First-principles data

Sc2S3 (space group C2/m), -1.5% uniaxial strain along [010]
functional: DFT-LDA
E_strain: 1.772 meV/atom
uniaxial stress σ (positive in tension): -1.926 GPa

La₂CF₂ (space group P-3m1, no. 164)
functional: rVV10
hole effective mass (harmonic mean over directions): 3.382 mₑ
Voigt–Reuss–Hill shear modulus: 46.38 GPa
polycrystalline Young's modulus (Hill): 120.1 GPa
elastic constant C11: 161.1 GPa
elastic constant C12: 72.76 GPa

YNiAl₅ intermetallic (space group P4/mmm, no. 123)
functional: BLYP
ΔHf: -0.5 eV per atom

AgCuZn2 (space group Pmmn)
functional: optB86b-vdW
volume per atom: 14 Å3/atom

AgCuBeSiS₄ (space group I-4, no. 82)
functional: r2SCAN+D3(BJ)
ΔHf: -0.7 eV per atom

yttrium indium gallium nitride (Y₂InGaN₄) (space group Amm2, no. 38)
functional: mBEEF
ΔHf: -0.9 eV per atom

SrNiZnAl₂ intermetallic (space group I4mm, no. 107)
functional: HSE
density of states within about 0.2 eV of the Fermi energy: 0.471 states/eV per atom
Voigt–Reuss–Hill shear modulus: 30.45 GPa
polycrystalline Young's modulus (Hill): 78.73 GPa
elastic constant C11: 101.5 GPa
elastic constant C12: 30.53 GPa
elastic constant C13: 53.95 GPa

PdRb₂AsP (space group P2₁/m, no. 11), (001) plane strained biaxially by +2.4%, remaining dimensions unchanged
functional: DD-RSH-CAM
calculated min. direct gap: 2.348 eV

silver tantalum telluride (Ag₃TaTe₄) (space group P-43m, no. 215)
functional: r²SCAN
hole effective mass (harmonic mean over directions): 0.484 mₑ

D1a WNi₄
functional: HSE
volume per atom: 11 Å3/atom
measured: volume 11.67 Å³/atom (diffraction)

zirconium palladium germanide (ZrPdGe) (space group P6₃mc, no. 186)
functional: r²SCAN
ΔHf: -0.9 eV per atom

Ga₅InBAs₇ (space group R3m, no. 160)
functional: DFT-LDA
ΔHf: -0.1 eV per atom